Computed values

PBEsol+D3(BJ) run on As4 Mg1 Sn2 Zn1 [I-4] (remark: doubtful: the gap is so narrow that the bands may be inverted) finished: hole mass (harmonic mean over directions) = 0.081 m_e
GGA-PBEsol run on Ca1 Cl1 I3 Rb2 [Immm] finished: volume = 42.2 Å³ per atom
r2SCAN+SOC run on Al2 Ga4 N4 P1 Sb1 [Cm] finished: volume = 14.6 Å³ per atom
TM run on GaAl4As2Sb3 [I-4m2] finished: computed smallest direct gap = 0.966 eV
GGA-PBEsol run on Ca1 H4 K1 Rb1 [I4mm] finished: lowest optical phonon at the zone centre (negative if imaginary) = 65.35 cm⁻¹, mean electronic relative permittivity = 3.070, long-wavelength refractive index (mean over directions) = 1.752, birefringence (extraordinary less ordinary index) = -0.014
r²SCAN run on Bi2 Sr1 Zn2 [P-3m1] (remark: without LO-TO splitting) finished: highest zone-center phonon frequency = 142 cm⁻¹
r2SCAN-L run on Ag3 K2 Na1 Sb2 [R-3m] finished: mean electron effective mass = 0.35 electron masses
r²SCAN run on Al1 Eu1 Sr2 [P4mm] finished: density of states within about 0.2 eV of the Fermi level = 0.891 states/eV per atom, mean Fermi velocity = 2.018 10⁵ m/s, spin polarisation near the Fermi level = 41.47 %, largest spin moment on one atom = 6.598 μB
LDA run on TiTe2 [P63mc] finished: lowest optical phonon at the zone centre (negative if imaginary) = 22.21 cm⁻¹
r²SCAN run on CoCuAl2 [Cmme] finished: formation energy = -0.36 eV per atom
GGA-PBEsol run on As2 Si1 V3 Zr3 [P-62m] finished: computed band gap = 0.00 eV
GGA-PBEsol run on Al4 Ir3 Pt1 [P4/mmm] finished: lowest optical phonon at the zone centre (negative if imaginary) = 49.63 cm⁻¹
LAK run on Co1 Nb2 [I4/mmm] finished: volume = 17.0 Å³ per atom
LDA run on Ge1 Li1 P1 [P3m1] finished: bulk modulus = 43 GPa
AM05 run on Nb1 Ni1 [P4/nmm] (remark: without LO-TO splitting) finished: highest zone-center phonon frequency = 254 cm⁻¹
GGA-PBEsol run on Hf1 P2 V3 [I4mm], biaxial ε∥ = +1.5%, (110) plane finished: lowest optical phonon at the zone centre (negative if imaginary) = 115.5 cm⁻¹
GGA-PBEsol run on Ca2 Cu1 Si1 [Amm2] finished: Poisson's ratio (Hill average) = 0.274, longitudinal speed of sound in a polycrystal = 5.151 km/s, transverse speed of sound in a polycrystal = 2.874 km/s, elastic Debye temperature = 332.8 K
HSE03 run on Ba2FeO2F2 [I4/mmm], on the lattice of Sr2FeO2F2 (remark: doubtful) finished: computed band gap = 1.44 eV
r²SCAN run on Ca1 O6 V2 [C2/m] finished: formation energy = -2.84 eV per atom [experiment: formation enthalpy -2329 kJ/mol (298 K, Kubaschewski's thermochemical tables)]
PET-OMat-S (machine-learned potential) run on Mn5Si [Cmmm] finished: lowest optical phonon at the zone centre (negative if imaginary) = 153.5 cm⁻¹
MACE-MPA-0 (machine-learned potential) run on AuReO4 [I-4] (remark: doubtful: it relaxed to a cell whose proportions differ from the given one's by over 8%) finished: volume = 18.3 Å³ per atom
HSE06 run on Cu2ZnBr4 [P-42m], at 4.5 GPa finished: lattice constant a = 5.473 Å, lattice constant c = 5.382 Å, density = 5.275 g/cm³, mean distance to the nearest neighbour = 2.401 Å, shortest distance from Br to its first shell of neighbours = 2.396 Å, longest distance from Br to its first shell of neighbours = 2.411 Å
HSE06 run on ZnO [F-43m], -1.6% uniaxial strain along [110] finished: computed smallest direct gap = 2.353 eV, energy relative to the unstrained cell = 1.243 meV/atom, uniaxial stress, positive in tension = -2.094 GPa [experiment: unstrained ZnO (zinc blende, F-43m): band gap 3.27 eV]
r2SCAN+SOC run on Sc2ZrCu3 [P4/mmm] finished: volume = 17.1 Å³ per atom